Lu2Ti2O7 [C2/m], V_O^{×} defect (3-fold site), 33-atom cell
functional: r²SCAN
calculated widest gap near the Fermi level: 2.931 eV
calculated gap between filled and empty levels: 1.088 eV

ordered Hg0.5Zn0.5Se [P-4m2], Hg_Se^{×} defect, 32-atom cell
functional: r²SCAN
calculated widest gap near the Fermi level: 0.445 eV
calculated gap between filled and empty levels: 0.445 eV

Ba2LaRuO6 [P-1]
functional: HSE
remark: not the ground state
calculated widest gap near the Fermi level: 2.231 eV
calculated gap between filled and empty levels: 2.231 eV
largest spin moment on one atom: 1.903 μB
measured: ordered moment 1.96 μB (powder, for Ru, neutron diffraction)

monoclinic LaNbO4
functional: RS-DDH
calculated widest gap near the Fermi level: 6.293 eV
calculated gap between filled and empty levels: 6.293 eV
measured: band gap 4.35 eV (monoclinic fergusonite, powder, UV-vis diffuse reflectance)

GeSi2 [P21/m], neutral Si-on-Ge antisite (next to 4 Si), 48-atom cell
functional: HSE
calculated widest gap near the Fermi level: 1.012 eV
calculated gap between filled and empty levels: 1.012 eV

SrGa2Se2Te2 [Cccm]
functional: HSE
calculated widest gap near the Fermi level: 1.839 eV
calculated gap between filled and empty levels: 1.839 eV

MgZrIrIn [F-43m], Cd_In defect, 1 in 8
functional: mTASK
calculated widest gap near the Fermi level: 1.170 eV
calculated gap between filled and empty levels: 0.000 eV

zinc blende GaN, Se_Ga defect, 1 in 16
functional: LDA
remark: doubtful
calculated widest gap near the Fermi level: 0.383 eV
measured: undoped GaN (cubic, F-43m): band gap 3.23 eV (300 K)

Sc4InAl2N7 [Cm]
functional: r2SCAN50
calculated widest gap near the Fermi level: 4.876 eV
calculated gap between filled and empty levels: 4.876 eV

Cs2BaSn2Te4 [C2/m]
functional: LDA
calculated widest gap near the Fermi level: 0.600 eV
calculated gap between filled and empty levels: 0.600 eV

YVO4 [I41/amd]
functional: HSE
calculated widest gap near the Fermi level: 4.491 eV
calculated gap between filled and empty levels: 4.491 eV
measured: band gap 3.8 eV (zircon, single crystal, optical absorption and reflectance)

GeSi5 [C2], P_Ge defect, 1 in 8
functional: GFN1-xTB (tight binding)
calculated widest gap near the Fermi level: 0.283 eV
calculated gap between filled and empty levels: 0.000 eV

Sr2SnSe4 [Ama2], P_Se defect (4-fold site), 1 in 16
functional: HSE
calculated widest gap near the Fermi level: 1.179 eV
calculated gap between filled and empty levels: 1.086 eV
net spin moment of the cell: 1 μB
largest spin moment on one atom: 0.413 μB

K3CaHP2O8 [C2/m]
functional: r2SCAN+rVV10
calculated widest gap near the Fermi level: 5.855 eV
calculated gap between filled and empty levels: 5.855 eV

In7Te10 [R32]
functional: DD-RSH-CAM
calculated widest gap near the Fermi level: 1.787 eV
calculated gap between filled and empty levels: 1.787 eV

Ba2ZnO2Cl2 [C2/m], neutral O vacancy, 28-atom cell
functional: DD-r2SCANH
calculated widest gap near the Fermi level: 4.399 eV
calculated gap between filled and empty levels: 4.399 eV

InAl2As3 [Cmc21], V_Al^{×} defect, 36-atom cell
functional: HSE
remark: doubtful: the moment doesn't fit the electron count, so bands are partly filled on this k-mesh
calculated widest gap near the Fermi level: 1.233 eV
calculated gap between filled and empty levels: 0.000 eV
net spin moment of the cell: 1.5 μB
largest spin moment on one atom: 0.367 μB

Bi2Si3O9 [P63/m], Pt_Si defect, 1 in 6
functional: r²SCAN
remark: doubtful
calculated widest gap near the Fermi level: 1.509 eV

SnPt4S10 [P-1]
functional: LDA
calculated widest gap near the Fermi level: 0.829 eV
calculated gap between filled and empty levels: 0.829 eV

ordered Sn0.1875Ge0.4375Si0.375 [R3m], Si_Ge^{×} defect (site 4 of 7), 48-atom cell
functional: LC-ωPBE
calculated widest gap near the Fermi level: 4.269 eV
calculated gap between filled and empty levels: 4.269 eV

CdZnS2 [Pmm2], Se substituting for S (next to 4 Cd), 1 in 12
functional: HSE
calculated widest gap near the Fermi level: 2.332 eV
calculated gap between filled and empty levels: 2.332 eV

SrCuNiF6 [C2], V_F^{×} defect (site 3 of 3), 27-atom cell
functional: r²SCAN
calculated widest gap near the Fermi level: 1.071 eV
calculated gap between filled and empty levels: 0.000 eV

ordered In0.75Ga0.25P0.5As0.5 [R3m], Sb_As defect (site 3 of 4), 1 in 12
functional: HSE
calculated widest gap near the Fermi level: 0.416 eV
calculated gap between filled and empty levels: 0.416 eV

scheelite-type BaWO4
functional: LDA
calculated widest gap near the Fermi level: 4.712 eV
calculated gap between filled and empty levels: 4.712 eV